At the r²SCAN+rVV10 level, Al2IrSc [#225] shows an average volume per atom of 15.2 Å^3/atom.
According to HSE, SrB4O7 [#31] has a computed smallest direct band-gap energy Eg,dir of 9.59 eV.
At the r²SCAN level, a (331)-oriented Cu2P surface [#225] shows a work function Φ of 4.73 eV.
At the r²SCAN level, B2 OsHf shows an average volume per atom of 17.1 Å^3/atom. Experiment gives it a volume of 16.99 Å³/atom (diffraction).
According to r²SCAN+rVV10, a (201)-oriented SnCuKTe2 surface [#62] (remark: may be polar) has an E_surf of 0.28 J m-2.
At the r²SCAN level, a (21-31)-oriented Th3La5Ge6 surface [#146] shows an E_surf of 1.08 J m-2.
At the r²SCAN level, Pd2TiLi [#225] shows an E_form of -0.52 eV/atom.
At the r²SCAN level, a (210)-oriented SnMn surface [#62] shows a work function Φ of 4.22 eV.
At the HSE level, InNa3O3 [#2] shows a computed smallest direct band-gap energy Eg,dir of 2.98 eV and a mass per unit volume of 3.45 g/cm^3.
According to r²SCAN, a neutral oxygen vacancy (V(O)) in Nb15MnLaSr7O48 [#1] has a vacancy-induced Δμ_tot of 2 μ_B.
According to r²SCAN, LaNa3H2O2 [#51] has an E_form of -1.55 eV/atom.
According to r²SCAN, orthorhombic perovskite PaNaO3 has a mass per unit volume of 6.92 g/cm^3, an E_compound − E_competing phases of 9 meV/atom and an atomisation energy per atom of 6.50 eV/atom.
At the HSE level, AlSrLiN2 [#14] shows a computed band-gap energy of 3.47 eV.
According to r²SCAN, the (010) surface of Th5InAs4 [Cmcm] (remark: on the first side of (010), next to Th) has a ΔE‡_diss from H2(g) (r²SCAN) of 0.75 eV, a DFT-r2SCAN reaction barrier for H2 dissociation from the adsorbed molecular precursor of 0.91 eV, a H2 dissociation TS energy (r2SCAN) of 0.75 eV and a r²SCAN co-adsorption energy of adjacent H2 fragments of 0.21 eV.
According to r²SCAN, Sr2Si3O8 [#4] has an average volume per atom of 14.2 Å^3/atom.
According to r²SCAN+rVV10, In17GdAs6Se36 [#1] (remark: the magnetic order is undecided) has a highest magnetic moment on any atom of 6.98 μ_B.